DFT results

Pd4Au2Ag3 (C2/m) by PET-OMat-S (machine-learned potential) (remark: without LO-TO splitting) → top zone-centre optical mode 174 cm^-1
Mg<sub>3</sub>Zn<sub>3</sub>Se<sub>4</sub>Te<sub>2</sub> (P3m1) by PBEsol+D3(BJ) (remark: doubtful: it includes the strain energy of another functional's geometry) → formation energy -0.76 eV per atom
Bi<sub>3</sub>S<sub>4</sub> (R-3m), (0001) in-plane biaxial strain of -1.6% by HSE06+D3(BJ) → computed bandgap 0.00 eV
Nb<sub>2</sub>CrMn<sub>3</sub>Ir<sub>6</sub> (C2/m) by DFT (LDA) (remark: doubtful) → near-Fermi-level density of states (DOS, window half-width ≈ 0.4 eV) 0.796 states/eV per atom, near-E<sub>F</sub> spin polarization -19.62 %, maximum site-projected spin moment 1.868 μB
InSc<sub>3</sub>N<sub>4</sub> (R3m), (0001) in-plane biaxial strain of +2.4% by DFT-r2SCAN → cell volume per atom 15.2 Å³ per atom
Ta<sub>2</sub>TiGe (Cmcm) by DFT-HSE06 → computed bandgap 0.00 eV
cesium uranate (I4/mmm), (001) in-plane biaxial strain of +2.25% by optB88-vdW → computed bandgap 1.74 eV
RbKZnSe (F-43m), at the lattice parameters of RbKZnTe by DFT-PBEsol → mean nearest-neighbor separation 3.596 Å, ⟨d⟩ from the Se site to its 8 NNs 3.596 Å
RbLiGeF<sub>6</sub> (P312) by DFT-r2SCAN → computed lowest direct band-gap energy E<sub>dir</sub> 7.245 eV
ZnHg<sub>3</sub>P<sub>8</sub> (C2/m), (100) in-plane biaxial strain of -0.75% by rVV10 → near-Fermi-level density of states (DOS, window half-width ≈ 0.4 eV) 0.182 states/eV per atom, energy relative to the unstrained structure 0.687 meV atom⁻¹, mean in-plane stress (negative in compression) -0.640 GPa
Mn<sub>4</sub>Si<sub>7</sub> (P-4c2), uniaxial ε_[001] = +1.6%, ε<sub>⊥</sub> = 0 by TM → computed bandgap 0.86 eV; vs experimental value: unstrained Mn4Si7 (P-4c2): band gap = 0.6 eV (from intrinsic conduction above 500 C, compositions MnSi1.73 to MnSi1.75)
AgCd<sub>2</sub>AlSe<sub>4</sub> (Cm), uniaxial ε_[100] = +3%, ε<sub>⊥</sub> = 0 by DFT-PBEsol → energy relative to the unstrained structure 5.175 meV atom⁻¹, uniaxial stress σ (positive in tension) 2.213 GPa
Sn<sub>2</sub>Ge<sub>3</sub>S<sub>5</sub> (Immm) by DFT (LDA) (remark: doubtful: it includes the strain energy of another functional's geometry) → formation energy -0.40 eV per atom
BiVCl6 (R-3), +2% uniaxial strain along [0001], other dimensions held by DFT-r2SCAN → maximum site-projected spin moment 1.865 μB, energy relative to the unstrained structure 1.414 meV atom⁻¹, uniaxial stress σ (positive in tension) 1.105 GPa
Pb<sub>3</sub>Mg<sub>2</sub>S<sub>5</sub> (C2/m) by mBJ → computed lowest direct band-gap energy E<sub>dir</sub> 1.921 eV
LaFAt2 (R3m) by PET-MAD-S 1.6+D3(BJ) (machine-learned potential) → Hill-averaged shear modulus G<sub>H</sub> 14.52 GPa, Young's modulus (Voigt–Reuss–Hill average) 36.86 GPa, elastic modulus C<sub>11</sub> 67.64 GPa, elastic modulus C<sub>12</sub> 31.21 GPa, elastic modulus C<sub>13</sub> 6.85 GPa, elastic modulus C<sub>33</sub> 36.27 GPa
Ti<sub>4</sub>Mn<sub>2</sub>Rh<sub>4</sub>Au<sub>2</sub>Al<sub>3</sub>Ga (Fmm2), uniaxial ε_[010] = +3%, ε<sub>⊥</sub> = 0 by DFT-r2SCAN → mean nearest-neighbor separation 2.600 Å, minimum first-shell distance around Al 2.593 Å, distance from Al to its farthest first-shell neighbor 3.342 Å
C3H5N3O8 (Cmc21), -1% biaxial strain in the (001) plane by revPBE0 → computed lowest direct band-gap energy E<sub>dir</sub> 6.447 eV
ScPdNS (P4/mmm) by DFT-PBEsol → wavenumber of the lowest-lying optical phonon at the Brillouin zone centre (negative if imaginary) -102.1 cm^-1, power reflection coefficient at 589 nm 45.57 %, real refractive index (589 nm) 1.623, extinction coefficient k at 589 nm 2.247, real refractive index (193 nm) 1.670, extinction coefficient k at 193 nm 1.774
ScGaAlN<sub>3</sub> (P3m1), shear strain of +5.4% between the [0001] and [11-20] directions by MACE-MPA-0+D3(BJ) (machine-learned potential) → energy relative to the unstrained structure 9.422 meV atom⁻¹, tangential stress 5.759 GPa
MgLi2SiSe4 (I-42m) by HSEsol → strong-absorption edge at α = 10 × 10⁴ cm⁻¹ 4.207 eV, power reflection coefficient at 589 nm 14.79 %, real refractive index (589 nm) 2.249, extinction coefficient k at 589 nm 0.000, real refractive index (193 nm) 2.449, extinction coefficient k at 193 nm 1.417
BaCF (C2/m) by PET-MAD-S 1.6 (machine-learned potential) → formation energy -2.19 eV per atom
δ′-NbN (P63/mmc) by BLYP → cell volume per atom 11.1 Å³ per atom; vs experimental value: volume = 10.55 Å³/atom (diffraction)
La<sub>3</sub>FeO<sub>6</sub> (Cmc2<sub>1</sub>) by DFT-r2SCAN → magnetic moment per atom 0.50 Bohr magnetons per atom